Computed values

Task: estimate the SOGGA result for an Oᵢ⁰ center in FeAs₂O [Pmc2₁] (32-atom cell, chemical potentials of the pure elements) (remark: doubtful: it includes the strain energy of another functional's geometry).
Answer: defect formation energy -1.84 eV

Task: estimate the vdW-DF2 result for a Zn_{Cd}⁰ center (4-fold site) in Cd₃ZnSn₂O₈ [Imm2] (28-atom supercell).
Answer: calculated maximum gap around the Fermi energy 0.436 eV and calculated energy gap between occupied and unoccupied states 0.436 eV

Task: estimate the r²SCAN result for MnP-type VS (110) (t_film = 4.1 Å).
Answer: mean nearest-neighbour distance 2.259 Å, film thickness measured between the outermost atomic centers 4.217 Å and minimum distance between any two atoms 2.229 Å

Q: What does DFT-LDA give for a V_{Cs}⁰ center (next to 1 P) in Cs₂Sr₂PAs [P4mm] (24-atom cell, chemical potentials of the pure elements) (remark: doubtful: it includes the strain energy of another functional's geometry)?
A: The defect formation energy is 2.09 eV.

Task: estimate the HSE result for GeSiCSn [I212121].
Answer: calculated maximum gap around the Fermi energy 0.988 eV and calculated energy gap between occupied and unoccupied states 0.988 eV

Experiment gives NbPtSi (Pnma) a = 6.411, b = 3.817, c = 7.356 Å (diffraction, on the paper's own axes).
Q: What does r²SCAN give for NbPtSi [Pnma]?
A: The lattice parameter along the a axis is 6.465 Å, the b is 3.819 Å, the c is 7.382 Å, the ρ_calc is 11.52 g/cm³, the mean nearest-neighbour distance is 2.486 Å and the minimum distance between any two atoms is 2.400 Å.

Task: estimate the WC result for Ru₂Co₂NiSi₁₀ (100) [C2/m] (t_film = 9.1 Å).
Answer: electronic DOS in a window of about ±0.2 eV centered on the Fermi energy 0.426 states/eV per atom

Q: What does r²SCAN give for a Zn_{Ga} center in MnRuFeGa [R3m] (1 out of 8)?
A: The electronic DOS in a window of about ±0.4 eV centered on the Fermi energy is 0.727 states/eV per atom, the spin polarization near the Fermi level is -2.42 %, the net μ_spin per cell is 2.629 Bohr magnetons and the maximum local spin moment is 3.493 Bohr magnetons.